With DFT-r2SCAN, we obtain for tetragonal TcTiO$_4$ (space group P$\bar{4}$2$_1$m) a cell volume per atom of 10.8 Å³/atom.

Calculations on trigonal Ge$_3$MoN$_3$ (space group P$\bar{3}$m1) with DFT-r2SCAN yield a cell volume per atom of 13.4 Å³/atom.

Calculations on monoclinic LaTeSO$_6$ (space group C2/m) with r²SCAN+rVV10 yield a cell volume per atom of 15.1 Å³/atom.

Calculations on monoclinic WTiN$_3$ (space group C2/m) (spin-restricted) with DFT-r2SCAN yield a cell volume per atom of 11.1 Å³/atom.

With DFT-r2SCAN, we obtain for TlGaO3 (space group R-3) a cell volume per atom of 11.9 Å³/atom.

Calculations on CuNiF6 (space group P-1) with r²SCAN+U yield a cell volume per atom of 10.8 Å³/atom.

With r²SCAN+rVV10, we obtain for triclinic ZrN$_2$O$_5$ (space group P$\bar{1}$) a cell volume per atom of 14.9 Å³/atom.

With r²SCAN+U, we obtain for orthorhombic InNiO$_3$ (space group Pnma) a cell volume per atom of 10.2 Å³/atom.

Calculations on CrSnSeO4 (space group P1) with r²SCAN+U+rVV10 yield a cell volume per atom of 13.6 Å³/atom.

Calculations on cubic Mn (manganese) (space group I$\bar{4}$3m) with DFT-r2SCAN yield a cell volume per atom of 14.3 Å³/atom. In the lab, it shows a volume of 12.21 Å³/atom (298 K, diffraction).

With DFT-r2SCAN, we obtain for monoclinic Ta$_2$ZnO$_5$ (space group P2$_1$/c) a cell volume per atom of 12.7 Å³/atom.

Calculations on AlNbIrTe5 (space group P21/m) with r²SCAN+rVV10 yield a cell volume per atom of 27.6 Å³/atom.

Calculations on monoclinic Ru$_3$ScGe (space group P2/m) with DFT-r2SCAN yield a cell volume per atom of 15.2 Å³/atom.

Calculations on tetragonal VMnO$_4$ (space group I4$_1$md) with r²SCAN+U yield a cell volume per atom of 9.6 Å³/atom.

With DFT-r2SCAN, we obtain for Ti2MoCrB8 (space group R3m) a cell volume per atom of 8.5 Å³/atom.

With DFT-r2SCAN, we obtain for tetragonal FeMgC (space group P4/nmm) (spin-restricted) a cell volume per atom of 10.4 Å³/atom.

With HSE06+D3, we obtain for hexagonal SnFeNiMgSe$_4$ (space group P6$_3$mc) a cell volume per atom of 19.7 Å³/atom.

With DFT-r2SCAN, we obtain for monoclinic LaGaO$_3$ (lanthanum gallate) (space group P2$_1$/m) a cell volume per atom of 13.6 Å³/atom. As measured, LaGaO3 (Pnma) has a volume of 11.74 Å³/atom (diffraction).

Calculations on Ti4O3N (space group Pm-3m) with DFT-r2SCAN yield a cell volume per atom of 9.7 Å³/atom.

With r²SCAN+rVV10, we obtain for tetragonal InCu$_6$P$_3$ (space group P4/mmm) a cell volume per atom of 15.4 Å³/atom.

Calculations on monoclinic Cu$_2$CTe$_3$ (space group P2$_1$/m) with r²SCAN+rVV10 yield a cell volume per atom of 22.7 Å³/atom.

Calculations on Li7O2 (space group P21/m) with DFT-r2SCAN yield a cell volume per atom of 13.5 Å³/atom.

With r²SCAN+U, we obtain for monoclinic NiSr$_3$O$_5$ (space group C2/m) a cell volume per atom of 14.2 Å³/atom.

Calculations on Ba3GaTiN4 (space group C2/c) with DFT-r2SCAN yield a cell volume per atom of 20.1 Å³/atom.

Calculations on cubic Os$_2$Al$_2$Cu$_3$CaO$_{12}$ (space group Pn$\bar{3}$) (spin-restricted) with r²SCAN+U yield a cell volume per atom of 9.7 Å³/atom.

Calculations on rhombohedral AlCo$_4$Fe$_3$ (space group R$\bar{3}$m) with DFT-r2SCAN yield a cell volume per atom of 11.4 Å³/atom.

Calculations on triclinic SnMoBa$_2$As$_4$ (space group P$\bar{1}$) with DFT-r2SCAN yield a cell volume per atom of 30.7 Å³/atom.

With DFT-r2SCAN, we obtain for orthorhombic PtSrSe$_2$ (space group Cmcm) a cell volume per atom of 26.4 Å³/atom.

With DFT-r2SCAN, we obtain for W3MnSi8 (space group P4/mmm) a cell volume per atom of 13.1 Å³/atom.

With r²SCAN+U, we obtain for hexagonal Al$_2$Sc$_2$FeO$_6$N (space group P6$_3$mc) a cell volume per atom of 10.6 Å³/atom.

With r²SCAN+rVV10, we obtain for Sc3AsO6 (space group P-1) a cell volume per atom of 13.1 Å³/atom.

With r²SCAN+rVV10, we obtain for β-magnesium arsenide (space group P$\bar{3}$m1) a cell volume per atom of 21.0 Å³/atom. In the lab, Mg3As2 (Pn-3m) shows a volume of 22.70 Å³/atom (diffraction).